Computed values

| Formula | Space group | Case | experiment | Theory | Remark | Result |
|---|---|---|---|---|---|---|
| MgSnO2 (magnesium tin oxide) | P3m1 | - | - | PBE | - | lowest optical phonon frequency at Γ (imaginary shown as negative) 81.29 cm-1 |
| hafnium oxide (HfO2) | Pbca | - | volume = 11.04 Å³/atom (diffraction) | PBEsol | - | volume per atom 13.0 Å³ per atom |
| Co-Ag compound CoAg3 | Pmm2 | +3% uniaxial strain along [100], other dimensions held | - | PW91 | - | magnetic moment per atom 0.44 μB/atom |
| zinc-blende SiGe | F-43m | - | - | PBE | - | formation energy 0.03 eV/atom |
| Hg2PbP2 (mercury lead phosphide) | Cmcm | - | - | PBE | doubtful: it includes the strain energy of another functional's geometry | formation energy 0.12 eV/atom |
| titanium dioxide-B | - | -1.5% biaxial strain in the (001) plane | unstrained TiO2 (anatase, I41/amd): hole mass = 0.8 m_e (298 K) | GFN1-xTB (tight binding) | doubtful | harmonic mean of the directional hole effective masses 3.147 mₑ |
| GaAlN2 (gallium aluminum nitride) | P3m1 | -1% uniaxial strain along [0001] | - | PBEsol | - | harmonic mean of the directional hole effective masses 0.693 mₑ; strain energy per atom 1.198 meV per atom; axial stress under uniaxial loading (tensile positive) -3.376 GPa |
| lithium orthotitanate (Li4TiO4) | Cmcm | - | - | PBEsol | - | volume per atom 9.9 Å³ per atom |
| MgSi3 | P-6m2 | - | - | PBE | doubtful | avg. Fermi velocity vF 10.87 10⁵ m/s |
| Mn-Fe-Ga compound MnFe2Ga | I4/mmm | - | - | WC | - | electronic density of states near the Fermi level (within about 0.4 eV) 0.806 states/eV per atom; maximum local spin moment 2.192 Bohr magnetons |
| Ga2InAs2Sb | Imm2 | - | - | PBEsol | - | length of lattice vector a 4.190 Å; cell parameter along the b axis 12.66 Å; unit cell dimension c 5.943 Å; calculated density 5.538 g cm⁻³; mean nearest-neighbor separation 2.516 Å; minimum first-shell distance around Sb 2.637 Å |
| CdI2-type platinum diselenide | - | - | a = 3.75, c = 5.06 Å (hexagonal), density = 9.53 g/cm³ | PBE+D3(BJ) | - | length of lattice vector a 3.772 Å; unit cell dimension c 4.820 Å; calculated density 9.871 g cm⁻³; mean nearest-neighbor separation 2.526 Å; minimum first-shell distance around Pt 2.526 Å; longest center-to-vertex distance in the Pt coordination polyhedron 2.526 Å |
| Mg2AlNbS6 (magnesium aluminum niobium sulfide) | R3 | - | - | PET-OMat-S (machine-learned potential) | - | Hill-averaged shear modulus GH 20.40 GPa; aggregate Young's modulus Y (VRH) 53.93 GPa; C11 108.6 GPa; C12 44.37 GPa; C13 23.88 GPa; C33 70.21 GPa |
| Mn2Cs2Ge2O7 | P-31m | - | - | r2SCAN | - | maximum local spin moment 4.560 Bohr magnetons |
| Rb2Zn3N2Te | P6/mmm | - | - | HSE06@PBE | - | calculated Eg^dir 1.455 eV |
| cubic Laves phase lanthanum dialuminide | - | - | C11 = 144 GPa | r2SCAN | - | electronic density of states near the Fermi level (within about 0.2 eV) 0.582 states/eV per atom; Hill-averaged shear modulus GH 49.41 GPa; aggregate Young's modulus Y (VRH) 120.1 GPa; C11 147.5 GPa; C12 31.89 GPa; C44 44.49 GPa |
| Nb2CS MAX phase | - | - | - | r2SCAN | - | volume per atom 13.8 Å³ per atom |
| HfSeTe | - | isolated sheet, +2.4% biaxial strain in its plane | - | PBE | - | valence band maximum below the vacuum level 4.90 eV |
| MgZn3O4 (magnesium zinc oxide) | I-42m | +3% biaxial strain in the (100) plane | - | PET-OMat-S+D3(BJ) (machine-learned potential) | without LO-TO splitting | highest Γ-point phonon frequency 530 cm-1 |
| VAg2SiO5 | P4/nmm | - | - | PBE+U | - | maximum local spin moment 1.060 Bohr magnetons |
| BiCu2InO4 | P2/m | - | - | PBE | - | Bi-site bond length averaged over the 6 nearest neighbours 2.399 Å |
| ScCu3In2O6 (scandium copper indium oxide) | C2/m | - | - | PBEsol | - | calculated energy gap 0.98 eV |
| Ba2CoVO6 | Pmm2 | - | - | r2SCAN | - | calculated energy gap 0.00 eV |
| tellurium-I | - | +1% biaxial strain in the (0001) plane | unstrained Te (P3121): volume = 34.00 Å³/atom (diffraction) | PBE | - | volume per atom 35.5 Å³ per atom |